Computed values

| compound | symmetry | system | experimental value | functional | remark | conduction band minimum below the vacuum level [eV] |
|---|---|---|---|---|---|---|
| Bi1 Sb1 Se2 Te1 | #160 | 2D form, 2-layer slab | - | HSE06@PBE | - | 4.52 |
| SrCd2P2 (strontium cadmium phosphide) | - | (0001) slab, ≈15-Å-thick layer with the outermost Cd substituted by Zn, indices in the ordered crystal's lattice basis | - | HSE06@PBE | - | 4.22 |
| Li2TaNbO6 (lithium tantalum niobium oxide) | #148 | (11-20) surface, 10.4 Å thick film | - | WC | doubtful: the cells may differ in a second way, such as a distortion that only some of them made, so their differences needn't come from the stated change | 3.66 |
| zinc-blende InP | F-43m | (110) surface, 12.6 Å film | electron affinity = 4.4 eV ((110) face, derived from the photoelectric threshold) | PBE+D3 | - | 4.20 |
| O6 Si2 Sn1 | #15 | (001) surface, 10.2 Å thick film | - | PBEsol | - | 5.95 |
| Sb2 Sc2 Se1 Te5 | #8 | (010) surface, 6.0 Å thick film | - | PBE | - | 4.47 |
| SnPt2S6 | C2/m | sheet, 2 layers | - | r2SCAN+D3(BJ) | - | 4.83 |
| KAgTe (potassium silver telluride) | #129 | (100) surface, 14.2 Å thick film | - | HSE06 | - | 2.38 |
| 4H-Ge | #194 | (0001) surface, 13.4-Å-thick slab passivated with hydrogen | - | PBEsol | - | 4.11 |
| Br6 Cd1 Ge1 | - | 2D form | - | PBE | - | 5.30 |
| ferroelectric LiNbO3 | R3c | (11-20) surface, 10.1 Å film | LiNbO3 (R3c): electron affinity = 1.5 eV | PBEsol | - | 4.05 |
| HfO2 (hafnium oxide) | #29 | (010) surface, 10.0 Å thick film | HfO2 (phase not stated): electron affinity = 2.7 eV | PBEsol | - | 3.55 |
| O2 Si1 | #20 | (110) surface, 12.9 Å thick film | O2 Si1 (amorphous): electron affinity = 0.9 eV (298 K) | HSEsol | - | 4.01 |
| 1T-SnSe2 | P-3m1 | sheet, 2 layers | SnSe2 (P-3m1): electron affinity = 5.18 eV (n-type) | HSEsol | - | 5.25 |
| RbKCl2 (rubidium potassium chloride) | #123 | (110) surface, 19.7 Å thick film | - | HSE06@PBE | - | 1.07 |
| brookite (TiO2) | - | (010) surface, 9.2 Å thick film | TiO2 (phase not stated): electron affinity = 4.1 eV | PBEsol+U | - | 4.88 |
| galena (PbS) | #225 | (001) surface, 14.7 Å thick film | PbS (Fm-3m): electron affinity = 4.6 eV (300 K) | HSEsol | - | 3.49 |
| Sr2TiSnO6 (strontium titanium tin oxide) | #87 | (100) surface, 11.2 Å thick film | - | LDA | - | 3.92 |
| B3 N2 P1 | #156 | (11-20) surface, 5.5 Å thick film | - | r2SCAN | - | 4.04 |
| SnSSe | P21/m | sheet, 2 layers | - | PBE+D3(BJ) | - | 5.22 |
| Bi1 Sb3 Se2 Te4 | - | 2D form | - | PBE | - | 4.44 |
| GaAlS3 (gallium aluminum sulfide) | #8 | (010) surface, 5.4 Å thick film | - | PBEsol | - | 4.22 |
| Mo3 Se4 Te2 | - | 2D form | - | PW91 | - | 3.72 |
| rhombohedral BN | - | 2D form, 2-layer slab | BN (cubic, F-43m): electron affinity = -0.3 eV | HSE06 | doubtful | 0.84 |